First-principles data

[PET-OMat-S (machine-learned potential)] Ir7RhNi2 (space group P3m1): elastic constant C44 = 70.60 GPa, Poisson's ratio (Hill average) = 0.334, longitudinal speed of sound in a polycrystal = 4.851 km/s, transverse speed of sound in a polycrystal = 2.423 km/s, elastic Debye temperature = 336.7 K
[PET-OMat-S (machine-learned potential)] Ba2Mg4PbSn3 (space group P-4m2): elastic constant C44 = 14.90 GPa, Poisson's ratio (Hill average) = 0.279, longitudinal speed of sound in a polycrystal = 3.403 km/s, transverse speed of sound in a polycrystal = 1.885 km/s, elastic Debye temperature = 200.8 K
[MACE-MPA-0 (machine-learned potential)] U2RuC2 (space group I4/mmm): elastic constant C44 = 1.77 GPa, Poisson's ratio (Hill average) = 0.433, longitudinal speed of sound in a polycrystal = 4.032 km/s, transverse speed of sound in a polycrystal = 1.385 km/s, elastic Debye temperature = 191.4 K
[MACE-MPA-0 (machine-learned potential)] Ge5STe4 (space group R-3m): elastic constant C44 = 50.89 GPa, Poisson's ratio (Hill average) = 0.247, longitudinal speed of sound in a polycrystal = 3.990 km/s, transverse speed of sound in a polycrystal = 2.313 km/s, elastic Debye temperature = 259.2 K
[MACE-MPA-0 (machine-learned potential)] PdAuSb2 (space group P-3m1): elastic constant C44 = 20.65 GPa, Poisson's ratio (Hill average) = 0.390, longitudinal speed of sound in a polycrystal = 3.358 km/s, transverse speed of sound in a polycrystal = 1.427 km/s, elastic Debye temperature = 169.4 K
[MACE-MPA-0 (machine-learned potential)] TiPtIn (space group P-62m): elastic constant C44 = 48.60 GPa, Poisson's ratio (Hill average) = 0.369, longitudinal speed of sound in a polycrystal = 4.214 km/s, transverse speed of sound in a polycrystal = 1.920 km/s, elastic Debye temperature = 246.1 K
[EAM (force field)] PtCo2Pd (space group P3m1): elastic constant C44 = 57.52 GPa, Poisson's ratio (Hill average) = 0.367, longitudinal speed of sound in a polycrystal = 4.766 km/s, transverse speed of sound in a polycrystal = 2.182 km/s, elastic Debye temperature = 310.8 K
[PBEsol] TaCu (space group Pm-3m): elastic constant C44 = 74.48 GPa, Poisson's ratio (Hill average) = 0.410
[SevenNet-0 (machine-learned potential)] ZrPt2Ga (space group P42/mmc): elastic constant C44 = 27.54 GPa, Poisson's ratio (Hill average) = 0.424, longitudinal speed of sound in a polycrystal = 4.046 km/s, transverse speed of sound in a polycrystal = 1.466 km/s, elastic Debye temperature = 192.6 K
[MACE-MPA-0 (machine-learned potential)] Rb2KCu3Bi2 (space group R-3m): elastic constant C44 = 6.60 GPa, Poisson's ratio (Hill average) = 0.354, longitudinal speed of sound in a polycrystal = 2.306 km/s, transverse speed of sound in a polycrystal = 1.097 km/s, elastic Debye temperature = 115.0 K
[MACE-MPA-0 (machine-learned potential)] Sc2HfPd (space group P4/mmm): elastic constant C44 = 46.46 GPa, Poisson's ratio (Hill average) = 0.328, longitudinal speed of sound in a polycrystal = 4.210 km/s, transverse speed of sound in a polycrystal = 2.132 km/s, elastic Debye temperature = 260.3 K
[SevenNet-l3i5 (machine-learned potential)] ZrTiNi2Si2 (space group P-4m2), constrained to the ZrTiPt2Si2 lattice: elastic constant C44 = 33.32 GPa, Poisson's ratio (Hill average) = 0.280, longitudinal speed of sound in a polycrystal = 4.929 km/s, transverse speed of sound in a polycrystal = 2.727 km/s, elastic Debye temperature = 343.5 K
[PET-OMat-S (machine-learned potential)] TiNb3Co7Al (space group R3m): elastic constant C44 = 85.37 GPa, Poisson's ratio (Hill average) = 0.272, longitudinal speed of sound in a polycrystal = 6.293 km/s, transverse speed of sound in a polycrystal = 3.523 km/s, elastic Debye temperature = 497.5 K
[rVV10] CTe2 (space group Pa-3): elastic constant C44 = 3.71 GPa, Poisson's ratio (Hill average) = 0.357
[MACE-MPA-0 (machine-learned potential)] Cs2CdTiO4 (space group I-4): elastic constant C44 = 0.99 GPa, Poisson's ratio (Hill average) = 0.432, longitudinal speed of sound in a polycrystal = 3.044 km/s, transverse speed of sound in a polycrystal = 1.056 km/s, elastic Debye temperature = 128.8 K
[MACE-MPA-0 (machine-learned potential)] MgIr2O6 (space group P42/mnm): elastic constant C44 = 76.90 GPa, Poisson's ratio (Hill average) = 0.342
[PET-OMat-S (machine-learned potential)] Cd3HgZn4S8 (space group R3m): elastic constant C44 = 20.81 GPa, Poisson's ratio (Hill average) = 0.322, longitudinal speed of sound in a polycrystal = 4.348 km/s, transverse speed of sound in a polycrystal = 2.226 km/s, elastic Debye temperature = 260.4 K
[rVV10] CBrAs (space group R3m): elastic constant C44 = 1.04 GPa
[r2SCAN] MnFeHfGe2 (space group I-4m2) (remark: doubtful): elastic constant C44 = 69.71 GPa, orbital moment of the most magnetic element = 0.020 μB, Poisson's ratio (Hill average) = 0.310, longitudinal speed of sound in a polycrystal = 4.707 km/s, transverse speed of sound in a polycrystal = 2.470 km/s, elastic Debye temperature = 330.2 K
[r2SCAN] rosiaite-type NiSb2O6: elastic constant C44 = 61.08 GPa, largest spin moment on one atom = 1.734 μB, Poisson's ratio (Hill average) = 0.291, longitudinal speed of sound in a polycrystal = 6.211 km/s, transverse speed of sound in a polycrystal = 3.371 km/s, elastic Debye temperature = 498.1 K; vs measured: NiSb2O6 (P42/mnm): ordered moment = 1.6 μB (for Ni, 1.5 K, neutron powder diffraction)
[rev-vdW-DF2] SnIn4Se7 (space group P-3m1): elastic constant C44 = 13.11 GPa, Poisson's ratio (Hill average) = 0.300
[SevenNet-l3i5 (machine-learned potential)] W2Ir3Pt3 (space group P-6m2): elastic constant C44 = 79.02 GPa, Poisson's ratio (Hill average) = 0.360, longitudinal speed of sound in a polycrystal = 4.532 km/s, transverse speed of sound in a polycrystal = 2.119 km/s, elastic Debye temperature = 286.7 K
[PET-OMat-S (machine-learned potential)] KCoO2 (space group P63/mmc): elastic constant C44 = 49.88 GPa, Poisson's ratio (Hill average) = 0.255, longitudinal speed of sound in a polycrystal = 6.768 km/s, transverse speed of sound in a polycrystal = 3.881 km/s, elastic Debye temperature = 570.4 K
[PET-OMat-S (machine-learned potential)] CuLi8 (space group I4/mmm): elastic constant C44 = 11.72 GPa, Poisson's ratio (Hill average) = 0.313, longitudinal speed of sound in a polycrystal = 4.676 km/s, transverse speed of sound in a polycrystal = 2.439 km/s, elastic Debye temperature = 312.9 K